crystal & symmetry & case & theory & result & lab value \\
\hline
W2Mo & No. 139 & (001) facet, 9.4 Å film & DFT (r2SCAN) & calculated band gap 0.0 eV & - \\
Sr4Bi2Sb & No. 122 & Si dopant on a Sb site, 1 in 4 & rev-vdW-DF2 & density of states within about 0.4 eV of the Fermi level 0.731 states/eV per atom & - \\
HfZrTaSe6 & No. 156 & Bi dopant on a Ta site, 1 in 4 & r2SCAN+D3(BJ) & lattice constant a 3.747 Å; lattice constant c 18.48 Å; mean distance from the doped site to its 6 nearest neighbours 2.813 Å; change in volume per atom 3.315 % & - \\
Ta2VO6 & No. 12 & - & CHGNet 0.3.0 (machine-learned potential) & bulk modulus 88 GPa & - \\
Mg2SiO4 & Fddd & (010) surface, 11.6 Å film & DFT (r2SCAN) & ionization energy 7.6 eV & - \\
CoNi2Sn4 & C2/m & (001) surface, 10.0 Å film & DFT (r2SCAN) & work function 4.2 eV & - \\
Pd3AuZn4 & No. 123 & (110) facet, 6.1 Å film & DFT (r2SCAN) & density of states within about 0.2 eV of the Fermi level 0.327 states/eV per atom & - \\
Ba2In2O5 & No. 12 & - & hybrid DFT (HSE06) & calculated smallest direct gap 3.342 eV & Ba2In2O5 (Ima2): optical gap 2.94 eV (at an unstated temperature, by diffuse reflectance spectroscopy, on a polycrystal) \\
ordered Mg0.5Zn0.5O & No. 33 & (100) facet, 8.5 Å film & MACE-MPA-0 (machine-learned potential) & surface energy 1.1 J/m2 & - \\
RbAuZnS2 & No. 67 & neutral Zn antisite on the Au site, 30-atom cell, from the pure elements & DFT (r2SCAN) & formation energy 1.1 eV & - \\
Hf3S4SeTe & No. 8 & atomically thin sheet, 2 layers & HSE06+D3 & cleavage energy 0.2 J/m2 & - \\
ThSb & - & (110)-cut slab, about 11 Å thick, with La for the outermost Th & HISS & work function 3.8 eV & - \\
Pd4Cu5 & No. 71 & (010) facet, 8.0 Å film & hybrid DFT (HSE06) & calculated band gap 0.0 eV & - \\
Rb2K2BeAs2 & No. 166 & (11-20) facet, 8.5 Å film & DFT (PBEsol) & ionization energy 2.7 eV & - \\
Co2Ga2Sn & No. 164 & (0001) facet, 4.9 Å film & hybrid DFT (HSE06) & density of states within about 0.2 eV of the Fermi level 0.473 states/eV per atom & - \\
In3Se4 & - & atomically thin sheet & rev-vdW-DF2 & density of states within about 0.4 eV of the Fermi level 0.186 states/eV per atom & - \\